Simulation summary

| formula | symmetry | method | volume [Å³ per atom] | lab value |
|---|---|---|---|---|
| NiAs-type niobium monosulfide | P6$_3$/mmc | HSE12s | 15 | volume = 15.42 Å³/atom (diffraction) |